{"formula": "InN", "sg": "F-43m", "case": "+2% uniaxial strain along [110]", "xc": "HSE06", "calculated direct gap E_g,dir [eV]": 0.391, "lab value": "unstrained InN (zincblende, F-43m): band gap 0.61 eV (direct)"}
{"formula": "GaSb (gallium antimonide)", "case": "+4.5% shear strain between [110] and [001]", "xc": "vdW-DF-C09", "strain energy per atom [meV/atom]": 6.713, "τ [GPa]": 1.662}
{"formula": "Li6SbO5I", "sg": "F-43m, cubic", "xc": "PBEsol", "electron effective mass [m_e]": 0.47}
{"formula": "PtAuAl2", "sg": "Fm-3m, cubic", "xc": "EAM (force field)", "C11 [GPa]": 67.38, "C12 [GPa]": 108.7, "C44 [GPa]": 41.58}
{"formula": "TaW2C2", "sg": "C2/m, monoclinic", "xc": "PET-MAD-S 1.6 (machine-learned potential)", "highest Γ-point phonon frequency of the simulation cell [1/cm]": 683.4}
{"formula": "Mg2CdZnSe4", "sg": "Cm, monoclinic", "case": "+1.6% biaxial strain in the (001) plane", "xc": "r2SCAN", "lowest Γ-point phonon frequency excluding acoustic modes (imaginary reported as negative) [1/cm]": 46.64, "mean clamped-ion dielectric constant": 5.197, "n_avg (long-wavelength limit, mean over directions)": 2.280}
{"formula": "W2SnSe4STe", "sg": "Cm, monoclinic", "xc": "r2SCAN+rVV10", "mean separation ⟨d⟩ between sulfur and its 2 closest neighbors [angstrom]": 2.397, "mean separation ⟨d⟩ between selenium and its 2 closest neighbors [angstrom]": 2.584}
{"formula": "ReFePd", "sg": "P3m1, trigonal", "xc": "PBEsol", "remark": "not the ground state; doubtful; without LO-TO splitting", "highest phonon wavenumber at q = 0 (without LO–TO splitting) [1/cm]": 308}
{"formula": "Ru3As10P2", "sg": "P-1, triclinic", "xc": "r2SCAN", "highest Γ-point phonon frequency of the simulation cell [1/cm]": 389.9, "mixing energy relative to RuP4 and RuAs4 in the P-1 structure [meV/atom]": 23.25}
{"formula": "LaCN2Br", "sg": "P21/m, monoclinic", "xc": "r2SCAN50", "calculated bandgap [eV]": 7.35}
{"formula": "MnCo2FeN", "sg": "P4/mmm", "xc": "PET-OMat-S (machine-learned potential)", "arithmetic mean of the Voigt and Reuss shear moduli [GPa]": 80.76, "Hill Young's modulus E_H [GPa]": 210.5, "C11 [GPa]": 307.7, "C12 [GPa]": 122.0, "C13 [GPa]": 99.90, "C33 [GPa]": 348.4}
{"formula": "RuTeSe", "sg": "Pmn21, orthorhombic", "xc": "r2SCAN50", "calculated direct gap E_g,dir [eV]": 3.808}
{"formula": "ZrMo2N", "sg": "P4/nmm, tetragonal", "xc": "PBEsol", "electron-phonon resistivity at 300 K [micro-ohm cm]": 24.8}
{"formula": "Mg2BiSbO6", "sg": "R-3, rhombohedral", "xc": "PBEsol", "calculated bandgap [eV]": 2.68}
{"formula": "KNbS2", "sg": "P-6m2", "xc": "PBEsol", "bulk elastic modulus [GPa]": 78}
{"formula": "Cd2SnSiAs4", "sg": "I-42m, tetragonal", "case": "+2.4% uniaxial strain along [100]", "xc": "HSE06", "V/N [Å3/atom]": 26.3}
{"formula": "Au7Co", "sg": "Fm-3m", "xc": "HSE06", "remark": "not the ground state; without LO-TO splitting", "highest phonon wavenumber at q = 0 (without LO–TO splitting) [1/cm]": 155}
{"formula": "BeOsPb", "sg": "I4mm", "xc": "PBEsol", "arithmetic mean of the Voigt and Reuss shear moduli [GPa]": 85.05, "Hill Young's modulus E_H [GPa]": 210.7, "C11 [GPa]": 295.5, "C12 [GPa]": 103.5, "C13 [GPa]": 52.92, "C33 [GPa]": 222.9}
{"formula": "Na4BrCl3", "sg": "Pm-3m", "xc": "SCAN", "remark": "doubtful: it includes the strain energy of another functional's geometry", "ΔH_f [eV per atom]": -2.05}
{"formula": "KSc2NbO6", "sg": "R3, rhombohedral", "xc": "r2SCAN+D3(BJ)", "remark": "doubtful", "hole conductivity effective mass (directional harmonic mean) [m_e]": 2.001}
{"formula": "FeB-type lanthanum monosilicide", "xc": "PET-OMAD-S (machine-learned potential)", "V/N [Å3/atom]": 24.8, "lab value": "volume 25.16 Å³/atom (diffraction)"}
{"formula": "Sr2PdO4", "sg": "Cmmm", "xc": "SevenNet-l3i5 (machine-learned potential)", "V/N [Å3/atom]": 17.3}
{"formula": "TiHf2NbC4", "sg": "Pmm2, orthorhombic", "xc": "PBEsol", "bulk elastic modulus [GPa]": 270}
{"formula": "W3Ta8Mo", "sg": "Immm", "xc": "r2SCAN", "ΔH_f [eV per atom]": -0.08}
{"formula": "Zr2CN", "sg": "Pmmn", "xc": "r2SCAN+SOC", "electronic density of states near the Fermi level (within about 0.2 eV) [states/eV per atom]": 0.206}
{"formula": "CsRbPdH4", "sg": "Pmmm, orthorhombic", "xc": "LC-ωPBE", "remark": "without LO-TO splitting", "highest phonon wavenumber at q = 0 (without LO–TO splitting) [1/cm]": 1897}
{"formula": "PbTe2", "sg": "I4/mcm", "case": "+4.5% shear strain between [110] and [001]", "xc": "r2SCAN", "remark": "without LO-TO splitting", "highest phonon wavenumber at q = 0 (without LO–TO splitting) [1/cm]": 180}
{"formula": "Sc4CB", "sg": "P2/m, monoclinic", "case": "on the lattice of Sc4CN", "xc": "optB86b-vdW", "electronic density of states near the Fermi level (within about 0.2 eV) [states/eV per atom]": 1.023}
{"formula": "LiScAuIn", "sg": "F-43m, cubic", "xc": "PBEsol", "lowest Γ-point phonon frequency excluding acoustic modes (imaginary reported as negative) [1/cm]": 132.7, "birefringence Δn (n_e − n_o)": 0.000}
{"formula": "MgGeAs2", "sg": "I-42d", "xc": "LDA", "lowest Γ-point phonon frequency excluding acoustic modes (imaginary reported as negative) [1/cm]": 61.83}
{"formula": "SrIrRhO6", "sg": "P312, trigonal", "xc": "PBEsol", "polycrystalline transverse sound velocity [km/s]": 2.389, "θ_D^el [K]": 334.1}
{"formula": "Zn2GaAl", "sg": "C2/m", "case": "at 12 GPa", "xc": "r2SCAN", "remark": "without LO-TO splitting", "highest phonon wavenumber at q = 0 (without LO–TO splitting) [1/cm]": 322}